Calculated properties

compound	symmetry	system	measured	theory	remark	result
Ca3O6Se	R-3	-	-	GGA-PBEsol	-	effective mass of electrons 0.67 m_e
OTi6	P-31m	-1% [0001] uniaxial strain	-	GFN1-xTB (tight binding)	-	E(ε) − E(0) 0.550 meV/atom; uniaxial stress (tension positive) -1.822 GPa
C8H4N2	P21/c	-	-	TASK	doubtful	effective mass of electrons 3.10 m_e
BaHfNa2Se4	I-42m	-	-	r²SCAN	-	enthalpy of formation -1.66 eV/atom
Al2GeMgO6	P-3m1	-2.4% (0001) biaxial strain	-	G0W0+BSE	-	n(589 nm) with excitonic effects 1.682
BMoW	P4/mbm	-	-	PBEsol+DMFT	-	max. long-lived d moment (PM state) 0.090 μB; maximum equal-time d-shell moment 1.725 μB; quasiparticle mass enhancement 1.051
MnRe2O8	P-3m1	+1% biaxial strain in the (0001) plane	unstrained MnRe2O8 (phase not stated): density 5.12 g/cm³; unstrained MnRe2O8 (trigonal, P-3m1): a = 5.869, c = 6.076 Å	r2SCAN+rVV10	not the ground state	unit cell dimension a 5.882 Å; c lattice constant 5.726 Å; ρ 5.375 g/cm^3; mean nearest-neighbor separation 1.760 Å; minimum first-shell coordination distance d_min of Mn 2.105 Å; maximum first-shell Mn–neighbour separation r_max 2.105 Å
Cu7La3Pd2	R-3m	-	-	HSE	-	calculated band gap 0.00 eV
HgS	P6_3/mmc	-	HgS (red, P3121): formation enthalpy -13.9 kcal/mol (298 K)	GGA-PBEsol	-	enthalpy of formation -0.08 eV/atom
GeRu3	P6_3/mmc	at the lattice parameters of Fe3Ge	-	LDA	-	calculated band gap 0.00 eV
ReTe4V	Cm	at 4 gigapascals	-	r2SCAN+D3(BJ)	-	unit cell dimension a 13.47 Å; cell length b 3.414 Å; c lattice constant 6.141 Å; ρ 9.017 g/cm^3; mean nearest-neighbor separation 2.661 Å; ⟨dNN⟩ (Te site, 3-fold coordination) 2.684 Å
beta-MnNi	-	+2% axial strain along [001] at fixed cross-section	-	WC	-	density of states within about 0.2 eV of the Fermi energy 0.782 states/eV per atom; average Fermi velocity 3.248 10⁵ m/s; spin polarisation in the vicinity of the Fermi level -63.63 %; maximum atom-resolved spin moment 3.356 μB
C10H10Cl2ZnN6O2	P-1	-	-	M11	-	calculated lowest direct bandgap 8.876 eV
Co4Nb8Sb3Sn	Cm	-2.4% (100) biaxial strain	-	HSE	-	calculated band gap 0.00 eV
TaHfC2	C2/m	-	-	GGA-PBEsol	-	enthalpy of formation -0.88 eV/atom
Cu2MgSSe3Si	P1	P1 site ordering, fraction of unlike pairs = 67%	-	r²SCAN	-	mean atomic volume 21.1 Å3/atom
AgAl3Cu3	I4mm	-	-	r2SCAN+SOC	-	enthalpy of formation -0.11 eV/atom
C4H8I4Sn	P-42_1c	+0.5% (110) biaxial strain	-	HSE06+D3	-	calculated lowest direct bandgap 4.239 eV
Al4Cu5Pt	P3m1	-3.6% (0001) biaxial strain	-	r²SCAN	-	unit cell dimension a 2.614 Å; c lattice constant 21.78 Å; ρ 7.998 g/cm^3; mean nearest-neighbor separation 2.564 Å; minimum first-shell coordination distance d_min of Al 2.537 Å; maximum first-shell Al–neighbour separation r_max 2.897 Å
Hf4AuGeC2	P-6m2	-1.5% biaxial strain in the (0001) plane	-	PET-OMat-S (machine-learned potential)	-	mean atomic volume 16.0 Å3/atom
PtSi	Pmmn	-	PtSi (Pnma): formation enthalpy -120 kJ/mol (298.15 K)	LDA	doubtful: it includes the strain energy of another functional's geometry	enthalpy of formation -0.60 eV/atom
n = 2 Ruddlesden–Popper Ba3Hf2S7	-	-	-	LAK	-	effective mass of electrons 0.30 m_e
Fe2Ru9Au	P4/mmm	-	-	GGA-PBEsol	-	mean atomic volume 13.1 Å3/atom
C7Si9	P3m1	-	-	LDA	-	density of states within about 0.4 eV of the Fermi energy 0.203 states/eV per atom